Simulation summary

crystal	symmetry	system	theory	result	lab value
orthorhombic TiWCu2	#25	-	DFT-PBE	volume 14.3 Å³ per atom	-
Mo2SSe3	-	freestanding sheet	DFT-PBEsol	calculated band gap 1.58 eV	-
SiO2	Ima2	+1.5% uniaxial strain along [100], other dimensions held	Tersoff (force field)	energy relative to the unstrained cell 1.272 meV/atom; uniaxial stress, positive in tension 1.459 GPa	-
altaite (lead monotelluride)	-	-	GFN1-xTB (tight binding)	volume 30.2 Å³ per atom	volume 33.90 Å³/atom (diffraction)
trigonal Zn3S2Te	#156	-	PET-OMAD-S (machine-learned potential)	formation energy -0.62 eV per atom	-
rock-salt BaSe	Fm-3m	at 1.5 GPa	DFT-PBE	calculated band gap 1.90 eV	BaSe (NaCl type, Fm-3m) at ambient pressure: band gap 3.42 eV (single crystal, 2 K, indirect, X conduction band to Gamma valence band)
rhombohedral NaLiNb2O6	#155	-	HSE06@PBE	calculated band gap 4.18 eV	-
rhombohedral Si5Ge2Sn3	#160	-1.5% isotropic strain within the (0001) plane	GFN1-xTB (tight binding)	volume 25.0 Å³ per atom	-